Simulation summary

## Dy3Cu3Sb4 (#220)
DD-r²SCANH results
remark: 4f levels left out
calculated energy gap: 0.6 eV

## ZrTiCo (013) (#62), spin-restricted
r²SCAN results
specific surface energy: 2.2 J/m²

## Cd2ZnSe2S (#44)
r²SCAN results
bulk elastic modulus: 58 GPa

## SrPbGeO4 (P212121)
HSE06 results
E_form: -2.0 eV per atom

## YOs2SiC (#63)
the bands' velocities (r²SCAN, with PBEsol's spin-orbit correction) results
plasma energy ħω_p (r2SCAN): 3.17 eV

## Sr3Ge2P4 (#14)
perturbation theory (r²SCAN) results
AMSET input high-frequency relative permittivity: 8.7

## ErFe6Ge6 (11-20) (#191)
r²SCAN results
specific surface energy: 1.4 J/m²

## TlYSe2 (#166), temperature: 300
HSE06 results
HSE06 lattice thermal conductivity κ_lat in the c direction at 300 K from the phonon Boltzmann equation: 0.76 W/mK

## Sc4As3Se (#65)
r²SCAN results
bulk elastic modulus: 91 GPa

## AuScS2 (#166)
r²SCAN results
lattice thermal conductivity along the a axis at 300 K from the Boltzmann transport equation with r2SCAN: 6.86 W/mK
b-axis κl at T = 300 K obtained by solving the BTE with the r²SCAN functional: 6.86 W/mK
κph ∥ c (300 K, BTE, r2SCAN): 9.49 W/mK
mean free path above which phonons carry half of the heat at 300 K (Boltzmann transport, r²SCAN): 29.2 nm
average lattice thermal conductivity κL at 300 K without isotope scattering (Boltzmann transport equation, r2SCAN): 7.76 W/mK
four-phonon scattering fraction for heat-carrying modes at 300 K from the Boltzmann transport equation with r2SCAN: 12.1 %

## MgSbF5 (C2/c)
r²SCAN+rVV10 results
volume: 14 Å³ per atom

## TlPbPS4 (#62)
BSE on r²SCAN results
S K-edge XLD: 0.25 Mb
BSE core-exciton binding energy of the first S K-edge peak: -0.8 eV

## Zr4CuGe (#97)
r²SCAN results
r2SCAN pairing gap variation over the Fermi surface, with spin-orbit correction if any: 27 %
clean-limit London penetration depth (r2SCAN, with any spin-orbit correction): 89 nm
coherence length ξ of the defect-free superconductor from r2SCAN, with any correction for spin-orbit interaction: 24 nm
λ × mean-squared phonon energy from r2SCAN (SOC correction included, if any): 221 meV²
ω_log (r2SCAN, with any SOC correction): 14.3 meV

## CuGeON (Pmc21)
r²SCAN+rVV10 results
E_form: -0.7 eV per atom

## CaGe3 (#139)
r²SCAN results
D_calc: 5.15 g/cc
signed distance to the hull of all other phases (positive above): 164 meV per atom
cohesion energy: 3.69 eV per atom
DOS at EF: 0.37 per eV per atom

## vanadia (#62)
HSE06+D3 results
volume: 12 Å³ per atom
experiment: V2O5 (Pmmn): volume = 12.80 Å³/atom (292 K, diffraction)